DFT results

[CHGNet 0.3.0 (machine-learned potential)] wurtzite ZnO in P63mc, +2.4% uniaxial strain along [0001]: lowest zone-center optical phonon frequency (negative if imaginary) = 87.72 cm⁻¹
[PBE] Au₃Cu in Pm3̄m, (001)-plane biaxial strain: +1%: lowest zone-center optical phonon frequency (negative if imaginary) = 74.02 cm⁻¹
[PBEsol] NaCsSe in P4/nmm: lowest zone-center optical phonon frequency (negative if imaginary) = -80.15 cm⁻¹
[PBEsol] NiZnSe₂ in R3̄m: lowest zone-center optical phonon frequency (negative if imaginary) = 96.19 cm⁻¹
[PBE] CaPbS2 in P4/mmm: lowest zone-center optical phonon frequency (negative if imaginary) = 69.16 cm⁻¹
[PET-OMat-S (machine-learned potential)] Ti2SiV in P4/mmm: lowest zone-center optical phonon frequency (negative if imaginary) = 169.2 cm⁻¹
[GFN1-xTB (tight binding)] h-boron nitride, -0.8% strain applied along the [11̄00] axis: lowest zone-center optical phonon frequency (negative if imaginary) = 18.38 cm⁻¹
[MACE-MPA-0 (machine-learned potential)] NbSi₄C₅ in P3m1: lowest zone-center optical phonon frequency (negative if imaginary) = 89.76 cm⁻¹
[PBE+D3(BJ)] SnSSe in P3̄m1, (0001)-plane biaxial strain: -1.6%: lowest zone-center optical phonon frequency (negative if imaginary) = 26.90 cm⁻¹
[PET-OMAD-S (machine-learned potential)] TeSe in P4/mmm: lowest zone-center optical phonon frequency (negative if imaginary) = 94.69 cm⁻¹
[MACE-MPA-0 (machine-learned potential)] PtNi₃In₄ in R3: lowest zone-center optical phonon frequency (negative if imaginary) = 52.46 cm⁻¹
[PBE] MgSiN₂ (magnesium silicon nitride) in R3m: lowest zone-center optical phonon frequency (negative if imaginary) = 203.7 cm⁻¹, mean electronic dielectric constant ε∞ = 4.811
[PBE+D3(BJ)] BiTeCl (bismuth tellurium chloride) in P6₃mc, (0001)-plane biaxial strain: +1%: lowest zone-center optical phonon frequency (negative if imaginary) = 20.70 cm⁻¹
[PET-MAD-S 1.6 (machine-learned potential)] SnGe3Si in R3m: lowest zone-center optical phonon frequency (negative if imaginary) = 36.13 cm⁻¹
[SevenNet-l3i5 (machine-learned potential)] NiZnSn₂ in P3̄m1, (0001)-plane biaxial strain: -3%: lowest zone-center optical phonon frequency (negative if imaginary) = 108.2 cm⁻¹
[PBE] CuAu-ordered GaAlN2 in P-4m2, -1.5% uniaxial strain along [001]: lowest zone-center optical phonon frequency (negative if imaginary) = 253.3 cm⁻¹, mean electronic dielectric constant ε∞ = 5.215, zero-frequency electronic refractive index (directional average) = 2.284, optical birefringence (extraordinary minus ordinary) = -0.009; vs lab value: Al0.5Ga0.5N (alloy, P63mc): electronic permittivity 4.4 (film, in the basal plane, infrared ellipsometry)
[PET-OMat-S (machine-learned potential)] NbWCN in Pmm2, (010)-plane biaxial strain: -3%: lowest zone-center optical phonon frequency (negative if imaginary) = 206.1 cm⁻¹
[PBEsol] HfSn3O8 in C222: lowest zone-center optical phonon frequency (negative if imaginary) = 97.88 cm⁻¹, mean electronic dielectric constant ε∞ = 4.151, zero-frequency electronic refractive index (directional average) = 2.037
[EAM (force field)] MoSi2-type Au₂Al in I4/mmm, P = 4 GPa: lowest zone-center optical phonon frequency (negative if imaginary) = 100.8 cm⁻¹
[PBE+D3(BJ)] TiS2 in P-3m1, +3% biaxial strain in the (0001) plane, other dimensions held: lowest zone-center optical phonon frequency (negative if imaginary) = 131.2 cm⁻¹
[rigid-ion Morse (force field)] CaSrSn₂O₆ in Fm3̄m: lowest zone-center optical phonon frequency (negative if imaginary) = -165.3 cm⁻¹
[r2SCAN+D3(BJ)-ATM] osbornite (titanium(III) nitride), -1% strain applied along the [001] axis: lowest zone-center optical phonon frequency (negative if imaginary) = 526.2 cm⁻¹
[PET-OMat-S (machine-learned potential)] Ag2BiS3 in P21/c: lowest zone-center optical phonon frequency (negative if imaginary) = 16.69 cm⁻¹
[PW91] NaSn₂ in I4/mmm, in the NaIn₂ lattice: lowest zone-center optical phonon frequency (negative if imaginary) = 27.17 cm⁻¹
[LDA] VS₂ (vanadium(IV) sulfide), 2D sheet, uniaxial strain of +3% in the sheet plane, transverse to the shortest primitive vector, no Poisson relaxation: lowest zone-center optical phonon frequency (negative if imaginary) = 246.2 cm⁻¹
[PBE] BC₂N in P222₁, P = 6 GPa: lowest zone-center optical phonon frequency (negative if imaginary) = 691.7 cm⁻¹, mean electronic dielectric constant ε∞ = 5.626
[PBEsol] RhAl₃ in Pm3̄m: lowest zone-center optical phonon frequency (negative if imaginary) = 138.0 cm⁻¹
[optB88-vdW] Al₂NP in P3m1: lowest zone-center optical phonon frequency (negative if imaginary) = 151.2 cm⁻¹
[Stillinger-Weber (force field)] CdHgSSe in P3m1, +1.6% strain applied along the [0001] axis: lowest zone-center optical phonon frequency (negative if imaginary) = 64.46 cm⁻¹
[PET-MAD-S 1.6 (machine-learned potential)] Ta₄C₃Si in P6₃/mmc: lowest zone-center optical phonon frequency (negative if imaginary) = 44.83 cm⁻¹
[TPSS] RuAl₂ in I4/mmm: lowest zone-center optical phonon frequency (negative if imaginary) = 257.3 cm⁻¹
[PBEsol] AlS (aluminium monosulfide), 2D sheet: lowest zone-center optical phonon frequency (negative if imaginary) = 80.19 cm⁻¹